Simulation summary

When Co₉MoTa₂ (space group R3m) is calculated with WC, the calculated energy gap is 0.00 eV.
We ran PET-OMat-S (machine-learned potential) on InAuNi (space group P6₃/mmc) (remark: without LO-TO splitting) and found that its highest-frequency Γ mode without LO–TO splitting is 185 1/cm.
When LiNbO3-type zinc metagermanate (under biaxial strain of +1% in the (0001) plane) is calculated with PBE+D3, the mh* (harmonic average over directions) is 3.219 m_0, the E_strain is 2.606 meV/atom and the average in-plane stress (σxx + σyy)/2 (tensile > 0) is 4.125 GPa.
When TiCrN₂ (space group P4/mmm) is calculated with LDA, the DOS within ~0.2 eV of EF is 0.510 states/eV per atom, the Fermi-surface average of vF is 4.127 10⁵ m/s, the spin polarization around the Fermi energy is 19.04 % and the maximum site-projected spin moment is 2.005 μ_B.
We ran PBEsol on Lu₃GaO₆ (space group R3) (using the GaSc₃O₆ cell parameters) (remark: doubtful) and found that its mh* (harmonic average over directions) is 3.660 m_0.
When Ge₅Si₃ (space group R3m) (uniaxially strained by +2.25% along [0001]) is calculated with PBEsol, the lattice parameter along the a axis is 3.926 Å, the lattice parameter c is 39.43 Å, the crystal density is 4.234 g cm⁻³, the avg. NN distance rNN is 2.415 Å, the shortest center-to-vertex distance in the Si coordination polyhedron is 2.411 Å and the largest Si–ligand distance in the first coordination shell is 2.434 Å.
We ran PBE on Ni₃Lu₂B₂C₄ (space group Cmmm) and found that its volume per atom is 9.5 A^3/atom.
When HfZrSn₂O₆ (space group Pmm2) is calculated with LAK (remark: doubtful), the mh* (harmonic average over directions) is 0.579 m_0.
When Ge₃Si₇ (space group Cm) is calculated with GFN1-xTB (tight binding), the calculated energy gap is 0.41 eV. Experiment gives Si0.70Ge0.30 (alloy, amorphous) an optical gap of 1.5 eV (film, hydrogenated amorphous alloy).
We ran PBE+D3(BJ) on SnPbBa₂H₈ (space group P4mm) and found that its formation energy from the elements is -0.16 eV atom⁻¹.
When orthorhombic perovskite lutetium cobaltite is calculated with r2SCAN, the maximum site-projected spin moment is 0.000 μ_B.
When bismuth sodium titanate (space group P4mm) (+1.5% equibiaxial strain in (001), other strain components zero) is calculated with SevenNet-l3i5+D3(BJ) (machine-learned potential), the E_strain is 4.805 meV/atom and the average in-plane stress (σxx + σyy)/2 (tensile > 0) is 3.998 GPa.
We ran LDA on MoSeTe (space group P6̄m2) (under biaxial strain of +1% in the (0001) plane) and found that its volume per atom is 22.3 A^3/atom.
We ran PBEsol on SnSi₃O₈ (space group Cmmm) (uniaxially strained by -1.2% along [100]) and found that its calculated direct band gap is 3.380 eV.
We ran PBE on ZnCdMgTe₃ (space group P3m1) (under biaxial strain of +1% in the (0001) plane) and found that its lattice parameter along the a axis is 4.589 Å, its lattice parameter c is 11.12 Å, its crystal density is 4.789 g cm⁻³, its avg. NN distance rNN is 2.767 Å, its shortest center-to-vertex distance in the Mg coordination polyhedron is 2.810 Å and its largest Mg–ligand distance in the first coordination shell is 2.814 Å.
When MnCuRbS₂ (space group I4̄m2) (under biaxial strain of -4.5% in the (001) plane) is calculated with mBJ, the net spin moment is 1.00 μ_B/atom.
We ran PBE on In4Ga3AlN8 (space group Pm) (+2% biaxial strain in the (001) plane) and found that its effective mass of electrons is 0.07 m_0.
When TlAuLi₂ (space group F4̄3m) is calculated with PBEsol, the crystal density is 9.893 g cm⁻³, the avg. NN distance rNN is 2.829 Å, the lattice parameter along the a axis is 6.533 Å and the ⟨dNN⟩ (Tl site, 8-fold coordination) is 2.829 Å. Experimentally, it has a = 6.549 Å (diffraction).
We ran Stillinger-Weber (force field) on Hg₃SSeTe (space group P3m1) (remark: without LO-TO splitting) and found that its highest-frequency Γ mode without LO–TO splitting is 329 1/cm.
When a two-dimensional structure of SnVS₄ is calculated with PBE, the electron work function is 6.01 eV.
When Fe₃NdB₄ (space group Pm) is calculated with PBE, the net spin moment is 0.77 μ_B/atom.
When SnTi₂CaO₆ (space group P4/mmm) is calculated with PBEsol, the frequency of the lowest Γ-point optical mode (negative values denote imaginary frequencies) is -171.4 1/cm.
We ran PBEsol on fcc nickel (uniaxially strained by -2.25% along [110]) and found that its DOS within ~0.2 eV of EF is 1.607 states/eV per atom, its Fermi-surface average of vF is 2.936 10⁵ m/s, its spin polarization around the Fermi energy is -79.08 %, its maximum site-projected spin moment is 0.687 μ_B, its E_strain is 5.589 meV/atom and its uniaxial normal stress (compression negative) is -7.734 GPa. Measurements on unstrained Ni (fcc, Fm-3m) find an ordered moment of 0.6 μB (for Ni, 0 K, neutron diffraction).
When Ge6STe5 (space group P1) (+1.5% biaxial strain in the (001) plane) is calculated with MS2, the calculated energy gap is 0.30 eV.
We ran vdW-DF-cx on Ni₃Pt₃GeSi₅ (space group Pm) (+3.6% shear deformation between [010] and [001]) (remark: doubtful) and found that its DOS within ~0.4 eV of EF is 0.270 states/eV per atom.
When YAlO3 (space group R-3c) is calculated with PBE (remark: doubtful: the cell is unstable against strain in DFT), the elastic stiffness constant C11 is 250.8 GPa, the elastic stiffness constant C12 is 264.6 GPa, the elastic stiffness constant C13 is 84.74 GPa, the elastic stiffness constant C33 is 348.7 GPa and the elastic stiffness constant C44 is 110.9 GPa.
We ran PBEsol on Sc3CoC4 (space group Immm) and found that its DOS within ~0.2 eV of EF is 0.383 states/eV per atom.
We ran MACE-MPA-0 (machine-learned potential) on praseodymium cuprate (space group I4/mmm) and found that its formation energy from the elements is -2.70 eV atom⁻¹.
We ran PBEsol on Fe3PtNi4 (space group R-3m) (+0.75% biaxial strain in the (0001) plane) and found that its lattice parameter along the a axis is 5.082 Å, its lattice parameter c is 12.37 Å, its crystal density is 10.76 g cm⁻³, its avg. NN distance rNN is 2.531 Å, its shortest center-to-vertex distance in the Fe coordination polyhedron is 2.531 Å and its largest Fe–ligand distance in the first coordination shell is 2.541 Å.
When boron nitride (space group F4̄3m) is calculated with GW (G0W0@PBE), the calculated direct band gap is 10.93 eV. In experiments on BN (hexagonal (layered), P63/mmc), the smallest direct gap is 6.42 eV (film, 300 K, photocurrent excitation spectroscopy).
We ran PBE on MnCo4Ni3 (space group P-4m2) and found that its net spin moment is 1.42 μ_B/atom.
We ran r2SCAN on Sn₂CdMgO₆ (space group R3) (remark: doubtful: it includes the strain energy of another functional's geometry) and found that its formation energy from the elements is -2.03 eV atom⁻¹.